tetragonal Pb₂HfTiO₆ (space group P4mm, tetragonal) (-1% (001) biaxial strain) was studied in PBEsol (remark: doubtful), where its conduction-band effective mass equals 0.47 m_e.

monoclinic In₂AlGaAs₄ (space group Pm, monoclinic) was studied in PBE, where its volume per atom equals 26 Å3/atom.

cubic CuPdNiGa (space group F4̄3m, cubic) (under 5 GPa pressure) was studied in PBE, where its volume per atom equals 13 Å3/atom.

Within r²SCAN, tetragonal HgAl₂S₄ (space group P4̄2m, tetragonal) is found to have a formation energy from the elements of -1.0 eV atom⁻¹.

monoclinic ordered NbAs₀.₅P₀.₅ (space group Cm, monoclinic) (+1.6% uniaxial deformation along [100], cell otherwise fixed) was studied in PBE, where its mean nearest-neighbour (NN) spacing equals 2.574 angstrom, its minimum distance from Nb to its nearest neighbors equals 2.544 angstrom and its longest Nb bond length in the first coordination shell equals 2.663 angstrom.

monoclinic MgVAsO₆ (space group Cm, monoclinic) (uniaxial strain ∥ [001]: +1.5%) was studied in mBJ, where its calculated VBM–CBM gap equals 2.9 eV.

Within LDA, zinc-blende NbN (remark: without LO-TO splitting) is found to have a highest-frequency Γ mode without LO–TO splitting of 468 cm-1.

Within PBE, tetragonal ordered Hf₀.₅Zr₀.₅O₂ (space group P4/mmm, tetragonal) (remark: doubtful) is found to have an orientationally averaged effective hole mass (harmonic average) of 0.718 m_e.

monoclinic ordered WS₁.₂₅Se₀.₇₅ (space group Pm, monoclinic) (+1% (001) biaxial strain) was studied in r2SCAN+D3(BJ), where its orientationally averaged effective hole mass (harmonic average) equals 0.682 m_e, its strain energy Es equals 3.149 meV atom⁻¹ and its avg. in-plane stress (+ = tension) equals 2.709 GPa.

hexagonal AlB₂P₃ (space group P6̄m2, hexagonal) was studied in PBE+D3(BJ), where its near-Fermi-level density of states (DOS, window half-width ≈ 0.4 eV) equals 0.240 states/eV per atom.

rhombohedral ScInGaAlO₆ (space group R3, rhombohedral) was studied in BLYP, where its calculated lowest direct band-gap energy E_dir equals 3.318 eV.

cubic PbTiO₃ (space group Pm3̄m, cubic) was studied in PET-OMat-S+D3(BJ) (machine-learned potential), where its volume per atom equals 12 Å3/atom. When PbTiO3 (P4mm) is measured, the volume is 12.66 Å³/atom (90 K, diffraction).